DFT results

Calculations on SmCuGa3 (#119) with r2SCAN yield a density of states N(E) averaged over approximately E_F ± 0.2 eV of 0.845 states/eV per atom, a spin polarization near the Fermi level of 63.19 % and a highest spin moment of any atom of 5.331 μ_B.
Calculations on PbSi4C5 (#160) (under biaxial strain of -3.6% in the (0001) plane) with PET-OMat-S (machine-learned potential) yield a cell volume per atom of 11 Å³ per atom.
With LDA, we obtain for aluminum thiophosphate (#112) a cell volume per atom of 22 Å³ per atom. In the lab, AlPS4 (P222) shows a volume of 23.99 Å³/atom (diffraction).
Calculations on ordered Ti0.5Zr0.5SSe (#156) with PET-OMat-S+D3(BJ) (machine-learned potential) (remark: without LO-TO splitting) yield an ω_max(Γ) of 338 cm^-1.
Calculations on ordered Sc0.5In0.25Ga0.25N (#65) with LDA yield an enthalpy of formation of -1.2 eV/atom.
With PBE, we obtain for TaNb3P4 (Cmmm) a cell volume per atom of 16 Å³ per atom.
With PBEsol, we obtain for ordered Mg0.25Cd0.25Zn0.5S (#156) a cell volume per atom of 21 Å³ per atom.
With LDA, we obtain for LiPdGa2 (#123) (P4/mmm atomic arrangement with 67% mixed pairs) (remark: doubtful: it includes the strain energy of another functional's geometry) a relative energy vs. Fm-3m ordering of 86.16 meV/atom.
Calculations on vacancy-ordered double perovskite Rb2SnBr6 (Fm-3m) with PET-OMAD-S (machine-learned potential) yield a cell volume per atom of 33 Å³ per atom.
With PBEsol, we obtain for Pb2Cd (#139) a calculated density of 10.68 g/cm³, an average nearest-neighbor distance ⟨d_NN⟩ of 3.226 Å, a lattice parameter a of 3.518 Å, a unit-cell edge length c of 13.23 Å and an average nearest-neighbor distance at the 10-coordinate Cd site of 3.284 Å.
With MACE-MPA-0 (machine-learned potential), we obtain for LaTiTaNbO8 (#3) an enthalpy of formation of -3.1 eV/atom.
Calculations on GaBN2 (#25) with rev-vdW-DF2 yield an average electron effective mass of 0.47 m₀.
With PBE, we obtain for InAlGaP3 (#8) a theoretical band gap of 1.2 eV.
Calculations on Ni2NH (P-4m2) with revTPSS yield a mean Fermi velocity ⟨v_F⟩ of 1.771 10⁵ m/s.
With SevenNet-0 (machine-learned potential), we obtain for TiCrAlC (#156) (uniaxial [0001] strain of +3%) a cell volume per atom of 13 Å³ per atom.
Calculations on MgTaNbO6 (#102) with mBJ yield a theoretical E_g (direct) of 3.454 eV.